According to r²SCAN+rVV10, ZrGeO4 [I41/a] has a ΔHf of -2.88 eV atom⁻¹.

At the HSE06 level, Ag2Na4Se3 [Immm] shows a ΔHf of -0.85 eV atom⁻¹.

At the r²SCAN level, Ag2LaSi2 [I4/mmm] shows a volume of 19.8 Å³ per atom. Experiment gives it a volume of 19.63 Å³/atom (diffraction).

According to r²SCAN+rVV10, AuTlSe [Cmcm] has a static dielectric constant ε0 of 22.3.

According to HSE06, MgPH [Ama2] has a calculated minimum direct band gap of 3.13 eV.

At the r²SCAN+rVV10 level, CaB6N6H2 [P3] shows a ΔHf of -1.16 eV atom⁻¹.

According to HSE06, Ag2CuTaSe4 [P-42m] has a calculated minimum direct band gap of 2.94 eV.

According to r²SCAN, Be2K2TeS4 [C2/m] has a ΔHf of -1.02 eV atom⁻¹.